Computed values

Calculations on ordered Si0.5Ge0.5 in Pmma with BLYP (remark: without LO-TO splitting) yield a highest zone-center phonon frequency of 438 cm⁻¹. In experiments on Si0.5Ge0.5 (diamond-type random alloy, Fd-3m), the highest zone-centre phonon is 490 cm⁻¹ (film, 300 K, Raman scattering). With PBEsol, we obtain for ordered Sn0.125Si0.875 in R3 (at 6 GPa) (remark: without LO-TO splitting) a highest zone-center phonon frequency of 507 cm⁻¹. Calculations on SnZnO2 in P4/nmm with rev-vdW-DF2 (remark: without LO-TO splitting) yield a highest zone-center phonon frequency of 525 cm⁻¹. With rev-vdW-DF2, we obtain for rock-salt BaSe in Fm-3m (remark: without LO-TO splitting) a highest zone-center phonon frequency of 109 cm⁻¹. As measured, BaSe (Fm-3m) has a highest zone-centre phonon of 100 cm⁻¹ (infrared reflection TO mode). With PBE, we obtain for ordered Sn0.5Si0.5O2 in Cmmm (on the lattice of GeSiO4) (remark: without LO-TO splitting) a highest zone-center phonon frequency of 987 cm⁻¹. With PBE, we obtain for CsCl-type AlRu (remark: without LO-TO splitting) a highest zone-center phonon frequency of 309 cm⁻¹. Calculations on RbNbO3 (rubidium niobate) in Amm2 (on the lattice of KNbO3) with PBEsol (remark: without LO-TO splitting) yield a highest zone-center phonon frequency of 560 cm⁻¹. Calculations on Al2NP in R3m with PBEsol (remark: without LO-TO splitting) yield a highest zone-center phonon frequency of 641 cm⁻¹. With PET-OMat-S (machine-learned potential), we obtain for Mn2NiAuAs2 (manganese nickel gold arsenide) in R3m (remark: without LO-TO splitting) a highest zone-center phonon frequency of 251 cm⁻¹. With PET-OMAD-S (machine-learned potential), we obtain for ScNbSe3 in R-3 (remark: without LO-TO splitting) a highest zone-center phonon frequency of 297 cm⁻¹. With PET-MAD-S 1.6+D3(BJ) (machine-learned potential), we obtain for Janus SnSSe (+1.5% biaxial strain in the (0001) plane) (remark: without LO-TO splitting) a highest zone-center phonon frequency of 314 cm⁻¹. With SevenNet-l3i5+D3(BJ) (machine-learned potential), we obtain for LuScO2Br2 in P4mm (-2.4% biaxial strain in the (001) plane) (remark: without LO-TO splitting) a highest zone-center phonon frequency of 592 cm⁻¹. Calculations on a two-dimensional (2D) nanosheet of HfSe2 (hafnium diselenide) with PBE+D3(BJ) (remark: without LO-TO splitting) yield a highest zone-center phonon frequency of 225 cm⁻¹. With PBE, we obtain for MgTlH3 (magnesium thallium hydride) in Pm-3m (+1% biaxial strain in the (110) plane) (remark: without LO-TO splitting) a highest zone-center phonon frequency of 1092 cm⁻¹. With PBE, we obtain for BeZnSeTe in P3m1 (-0.75% biaxial strain in the (0001) plane) (remark: without LO-TO splitting) a highest zone-center phonon frequency of 495 cm⁻¹. Calculations on KCuMoN2 (potassium copper molybdenum nitride) in P-4m2 with PET-OMat-S (machine-learned potential) (remark: without LO-TO splitting) yield a highest zone-center phonon frequency of 465 cm⁻¹. Calculations on ordered Cd0.5Zn0.5S0.5Se0.5 in P3m1 with PET-OMat-S (machine-learned potential) (remark: without LO-TO splitting) yield a highest zone-center phonon frequency of 261 cm⁻¹. Calculations on YLuAl2O6 (yttrium lutetium aluminum oxide) in I-42m with r2SCAN (remark: without LO-TO splitting) yield a highest zone-center phonon frequency of 811 cm⁻¹. Calculations on In6AlP3Sb4 in R3m with PET-OMat-S (machine-learned potential) (remark: without LO-TO splitting) yield a highest zone-center phonon frequency of 307 cm⁻¹. With CHGNet 0.3.0+D3(BJ) (machine-learned potential), we obtain for Al4P2AsSb in Pmm2 (at 8 GPa) (remark: doubtful: it relaxed to a cell whose proportions differ from the given one's by over 8%; without LO-TO splitting) a highest zone-center phonon frequency of 412 cm⁻¹. Calculations on ordered SnPtS3.5Se0.5 in P3m1 with PET-OMAD-S+D3(BJ) (machine-learned potential) (remark: doubtful: it relaxed to a cell whose proportions differ from the given one's by over 8%; without LO-TO splitting) yield a highest zone-center phonon frequency of 336 cm⁻¹. Calculations on Ga2AlN3 in P3m1 with LDA (remark: without LO-TO splitting) yield a highest zone-center phonon frequency of 763 cm⁻¹. With PBEsol, we obtain for CsCl-type MgPd in Pm-3m (+1% uniaxial strain along [001]) (remark: without LO-TO splitting) a highest zone-center phonon frequency of 252 cm⁻¹. Calculations on CuAlNF in P3m1 with WC (remark: without LO-TO splitting) yield a highest zone-center phonon frequency of 783 cm⁻¹. Calculations on PdNi3Ge4 (palladium nickel germanide) in P2_1/m with MACE-MPA-0 (machine-learned potential) (remark: without LO-TO splitting) yield a highest zone-center phonon frequency of 254 cm⁻¹. Calculations on ZrNbN2 in P3m1 with PET-MAD-S 1.6 (machine-learned potential) (remark: without LO-TO splitting) yield a highest zone-center phonon frequency of 527 cm⁻¹. Calculations on ordered Ga0.5Al0.5N in P3m1 (+2% uniaxial strain along [0001]) with PBEsol (remark: without LO-TO splitting) yield a highest zone-center phonon frequency of 750 cm⁻¹. With vdW-DF-C09, we obtain for HfVN2 (hafnium vanadium nitride) in Pmmn (remark: without LO-TO splitting) a highest zone-center phonon frequency of 701 cm⁻¹. With PET-OMat-S (machine-learned potential), we obtain for PtNi2Fe3 in P3m1 (remark: without LO-TO splitting) a highest zone-center phonon frequency of 258 cm⁻¹. Calculations on Ba2PbTi3O9 (barium lead titanium oxide) in Cmm2 with MACE-MPA-0 (machine-learned potential) (remark: without LO-TO splitting) yield a highest zone-center phonon frequency of 718 cm⁻¹. Calculations on Hf2SnO6 (hafnium tin oxide) in P-3m1 (at 5 GPa) with PET-MAD-S 1.6+D3(BJ) (machine-learned potential) (remark: without LO-TO splitting) yield a highest zone-center phonon frequency of 614 cm⁻¹. With PBEsol, we obtain for a two-dimensional (2D) nanosheet of Ti2N2FBr (+1.5% biaxial strain in its plane) (remark: without LO-TO splitting) a highest zone-center phonon frequency of 628 cm⁻¹.